Computed values

compound	symmetry	case	functional	remark	volume [Å³/atom]	experimental value
NpSn3	Pm-3m, cubic	-	LDA	-	23.2	volume = 24.77 Å³/atom (diffraction)
Ba3Sn2O7	Cmmm	-1.6% biaxial strain in the (100) plane	GGA-PBEsol	-	15.1	-
Fe4N3	I4/mmm	-	GGA-PBEsol	-	8.5	-
Te2SeSO8	Cm, monoclinic	-2.4% uniaxial strain parallel to [100]	r²SCAN	-	14.9	-
Ru2NiCuAl2	P4mm, tetragonal	under 5 GPa	r²SCAN	-	12.3	-
HfZr2S3Te3	Cm, monoclinic	ε_biax = -1.2% in the (001) plane	rev-vdW-DF2	-	25.9	-
IrCuZn6	Pmm2, orthorhombic	-	optPBE-vdW	-	14.3	-
ordered Zr0.5Ti0.5SnSe	P4mm, tetragonal	under 4 GPa	MACE-MPA-0 (machine-learned potential)	-	20.8	-
TaIr2	Cmmm, orthorhombic	-	PET-OMat-S (machine-learned potential)	-	15.5	-
ScAlPAs	I41md	-	GGA-PBEsol	-	18.3	-
ordered Cs0.5Na2Li0.5Bi	P3m1, trigonal	-	MACE-MPA-0 (machine-learned potential)	-	36.7	-
Au3Ni5	I-4m2	-	HSE	doubtful	14.3	-